Simulation summary

[r2SCAN meta-GGA] Hg2ClBr3, sheet: conduction band minimum below the vacuum level = 4.34 eV
[PET-OMat-S+D3(BJ) (machine-learned potential)] Zr2N2ClBr in Pmm2: G_H = 30.31 GPa, aggregate Young's modulus Y (VRH) = 73.22 GPa
[PBE0@PBE] LiZnF3 in Cmcm, at 4 GPa: calculated smallest direct gap = 8.035 eV
[DFT-LDA] Ti2Se3Te in P3m1, -1% biaxial strain in the (0001) plane: volume = 21.9 Å^3/atom
[DFT (PBEsol)] Mg2ZnO3 in P3m1, P3m1 order with 33% unlike pairs: formation energy = -2.30 eV/atom
[DFT (PBEsol)] IrPt2NiSi4 in Pm: mean density of states in a window of roughly ±0.2 eV centred on E_F = 0.262 states/eV per atom
[r2SCAN meta-GGA] Nb2MoO6 in P42/mnm, -0.75% uniaxial strain along [001]: volume = 11.5 Å^3/atom
[HSE06@PBE] K6TaNbO16 in C2, -2% biaxial strain in the (001) plane: calculated smallest direct gap = 5.350 eV
[DFT (PBE)] Sc2Ni3Ge5 in Ibam: length of lattice vector a = 9.618 Å, length of lattice vector b = 11.33 Å, lattice parameter c = 5.790 Å
[r2SCAN meta-GGA] NiCo2Si6 in P-3m1: mean density of states in a window of roughly ±0.2 eV centred on E_F = 0.211 states/eV per atom
[SCAN] cubic HfO2 in Fm-3m: volume = 10.5 Å^3/atom; vs observed: volume = 11.15 Å³/atom (diffraction)
[DFT (PBEsol)] Hf3TiO8 in Amm2: calculated smallest direct gap = 2.891 eV
[r2SCAN meta-GGA] ThAl2C in R-3m: mean density of states in a window of roughly ±0.4 eV centred on E_F = 0.441 states/eV per atom
[DFT (PBEsol)] Ag3AsSe3 in R3c, +0.5% biaxial strain in the (0001) plane: lattice strain Δd/d_0 of the (0001) planes = -0.745 %
[DFT-LDA] TiHfSi in P63/mmc, +1.2% biaxial strain in the (0001) plane: calculated band-gap energy = 0.00 eV
[r2SCAN meta-GGA] YAlO3 in R32, +1.2% uniaxial strain along [1-100]: wavenumber of the lowest-lying optical phonon at the Brillouin zone centre (negative if imaginary) = 122.3 cm-1
[DFT-LDA] Pb2Ni2Te5 in P-3m1 (remark: doubtful: it includes the strain energy of another functional's geometry): formation energy = -0.14 eV/atom
[PET-OMAD-S (machine-learned potential)] Au3Cu3Sn5Bi in P3m1: C44 = 32.18 GPa, Poisson's ratio (Hill) = 0.353, polycrystalline longitudinal elastic wave velocity v_l = 3.360 km/s, polycrystalline shear wave velocity = 1.603 km/s, θ_D from elastic constants = 195.3 K
[DFT (PBE)] AgCuGeS3 in Cm: G_H = 22.38 GPa, aggregate Young's modulus Y (VRH) = 59.77 GPa
[DFT (PBE)] SnZn3Se4 in P4/mmm, on the lattice of SnZn3S4 (remark: doubtful): mean density of states in a window of roughly ±0.2 eV centred on E_F = 0.218 states/eV per atom
[DFT (PBE)] VSiCSn in P3m1: magnetic moment per atom = 0.82 μ_B/atom
[WC] Ta3WS8 in Cmmm: mean density of states in a window of roughly ±0.4 eV centred on E_F = 0.534 states/eV per atom
[MACE-MPA-0 (machine-learned potential)] CoPt5GeSi5 in Pm (remark: without LO-TO splitting): maximum zone-center phonon frequency (no LO-TO splitting) = 367 cm-1
[PET-OMat-S+D3(BJ) (machine-learned potential)] rhombohedral BaTiO3 in R3m, +2.4% biaxial strain in the (0001) plane, other dimensions held: elastic strain energy = 13.33 meV/atom, mean biaxial stress (tension positive) = 6.301 GPa
[DFT (PBE)] GaAlAsSb in P3m1, +3.6% uniaxial strain along [1-100]: avg. transverse strain ε_T = -0.768 %
[optB86b-vdW] PbHfO2S in P4/mmm, at 6 GPa: volume = 16.5 Å^3/atom
[HSE06@PBE] MoSSe, two-dimensional (2D) nanosheet (remark: doubtful): E_vac − E_VBM = 5.39 eV
[DFT-LDA] HfZrTa2Te8 in P2/m, +1.2% uniaxial strain along [010]: calculated band-gap energy = 0.00 eV
[PET-OMAD-S+D3(BJ) (machine-learned potential)] CaMgCl4 in C2/m: G_H = 12.82 GPa, aggregate Young's modulus Y (VRH) = 32.51 GPa
[optB88-vdW] WReS2Se2 in P3m1: volume = 19.8 Å^3/atom
[r2SCAN meta-GGA] Ba2SnTiO6 in P4/mmm, +1.6% biaxial strain in the (001) plane: volume = 13.7 Å^3/atom
[PBE+U] Li2MnP2O7 in C2/c: formation energy = -2.66 eV/atom